First-principles data

| formula | space group | case | expt. | theory | remark | result |
|---|---|---|---|---|---|---|
| Ca2SnTe3 | P-3m1 | - | - | optB88-vdW | - | ΔE_f -1.31 eV/atom |
| FeRuSi8 | Cmmm | - | - | r2SCAN | - | density of electronic states g(E) within roughly 0.2 eV on either side of the Fermi level 0.335 states/eV per atom; polycrystalline shear modulus in the Voigt-Reuss-Hill approximation 78.07 GPa; Young's modulus (Voigt–Reuss–Hill average) 200.4 GPa; Hill-averaged Poisson ratio 0.283; longitudinal wave velocity of the polycrystalline aggregate 7.775 km s⁻¹; transverse sound velocity v_t of the polycrystalline aggregate 4.275 km s⁻¹ |
| AgZn₃InS₅ | P1, triclinic | - | - | r2SCAN | - | static k value 8.9 |
| LaHg₃Al | I4mm, tetragonal | (001) in-plane biaxial strain of +1%, no out-of-plane cell relaxation | - | SevenNet-l3i5 (machine-learned potential) | - | E_strain 1.893 meV per atom; average in-plane stress (tensile positive) 1.177 GPa |
| TiWB | Cmcm, orthorhombic | - | - | optB86b-vdW | - | V/N 12.2 Å^3/atom |
| CsScCdCl6 | P312 | - | - | PET-MAD-S 1.6 (machine-learned potential) | - | ΔE_f -2.11 eV/atom |
| MgCdO₂ | R3̄m, rhombohedral | biaxially strained by -1% in the (0001) plane | - | PET-OMat-S (machine-learned potential) | - | V/N 11.5 Å^3/atom |
| KInSe₂ | I4̄m2, tetragonal | - | KInSe2 (C2/c): volume 31.17 Å³/atom (diffraction) | TPSS | - | V/N 30.4 Å^3/atom |
| CaWO₄ | P2/c, monoclinic | biaxially strained by -0.8% in the (100) plane | - | HSE06 | - | calculated minimum direct energy gap 5.169 eV |
| Mg₄CuAg₃Sb₄ | P4̄3m, cubic | - | - | r2SCAN | - | longitudinal wave velocity of the polycrystalline aggregate 4.116 km s⁻¹; transverse sound velocity v_t of the polycrystalline aggregate 2.089 km s⁻¹; θ_D from elastic constants 248.2 K |
| rock-salt SrO | - | -2.4% axial strain along [111] at fixed cross-section | unstrained SrO (Fm-3m): band gap 5.8 eV | LDA (VWN) | - | calculated electronic band gap 3.11 eV |
| cubic perovskite SrRuO₃ | - | - | SrRuO3 (Pnma): net moment 0.324 μB/atom (roughly, extrapolated to 0 K, by SQUID magnetometry, on a single crystal) | WC | - | magnetization M 0.38 μ_B/atom |
| Ga2Al2BP5 | R3m | on the lattice of Ga2Al2BAs5 | - | PET-OMAD-S (machine-learned potential) | - | lowest optical-branch frequency at the BZ center (negative for an imaginary mode) 59.82 cm⁻¹ |
| Ti₃WAl₂ | P3̄m1, trigonal | - | - | HSE06 | - | elastic stiffness coefficient c44 81.97 GPa; Hill-averaged Poisson ratio 0.260; longitudinal wave velocity of the polycrystalline aggregate 6.468 km s⁻¹; transverse sound velocity v_t of the polycrystalline aggregate 3.684 km s⁻¹; θ_D from elastic constants 485.8 K |
| Li₂Ga₂SeTe₃ | C2, monoclinic | - | - | PBEsol | - | ΔE_f -0.65 eV/atom |
| Co₂PdPtNi₈ | C2/m, monoclinic | - | - | rVV10 | - | magnetization M 0.78 μ_B/atom |
| HfNiP | P6̄m2, hexagonal | - | - | MACE-MPA-0 (machine-learned potential) | - | lowest optical-branch frequency at the BZ center (negative for an imaginary mode) 110.4 cm⁻¹ |
| Ba₂HgBiSb | P2₁/m, monoclinic | - | - | HSE06 | - | calculated electronic band gap 0.00 eV |
| YbPd2Si2 | I4/mmm | on the lattice of YbNi2Si2 | - | r2SCAN | - | lowest optical-branch frequency at the BZ center (negative for an imaginary mode) 132.0 cm⁻¹ |
| VMnGa | I4mm, tetragonal | ε_[001] = -1.5%, uniaxial | - | PBEsol | without LO-TO splitting | highest-frequency Γ mode without LO–TO splitting 349 cm⁻¹ |
| CaYS₂ | P4/mmm, tetragonal | - | - | LDA | - | bulk modulus 90 GPa |
| Hg4ZnSe2Te3 | R3m | -3% biaxial strain in the (11-20) plane | - | PET-OMat-S+D3(BJ) (machine-learned potential) | - | V/N 30.6 Å^3/atom |
| Ge₄S₃Se₃Te₂ | P3m1, trigonal | - | - | LDA | - | density of electronic states g(E) within roughly 0.4 eV on either side of the Fermi level 0.491 states/eV per atom |
| β-HfNBr | - | - | - | r2SCAN0+SOC | - | calculated electronic band gap 3.69 eV |
| HfWGeSi₃ | P4mm, tetragonal | - | - | r2SCAN | - | ΔE_f -0.21 eV/atom |
| Ru₂CoAl₄ | R3̄m, rhombohedral | ε_[112̄0] = +1%, uniaxial | - | HSE06 | - | density of electronic states g(E) within roughly 0.2 eV on either side of the Fermi level 0.283 states/eV per atom; E_strain 1.002 meV per atom; σ_uniaxial (tensile > 0) 2.227 GPa |
| 6H-SiC | - | - | SiC (3C, F-43m): smallest direct gap 6.0 eV (298 K) | evGW0@r2SCAN | - | calculated minimum direct energy gap 4.193 eV |
| Sc₂InAlN₄ | R3̄m, rhombohedral | biaxially strained by +1.5% in the (0001) plane | - | PBEsol | - | V/N 11.1 Å^3/atom |
| Hg4ZnSe4Te | Imm2 | - | - | Stillinger-Weber (force field) | - | bulk modulus 53 GPa |
| TiPtSi | F4̄3m, cubic | biaxially strained by +1% in the (001) plane | - | HLE17 | - | calculated electronic band gap 0.78 eV |
| MgO2 | Pa-3 | -1.5% uniaxial strain along [001] | MgO2 (Pa-3): optical gap 4.41 eV (nanostructure, UV-Vis absorption) | HSE06 | - | calculated electronic band gap 6.55 eV |
| CuAlBr₄ | I4̄, tetragonal | - | - | HSE06 | doubtful | direction-averaged hole mass m_h (harmonic mean) 2.740 m0 |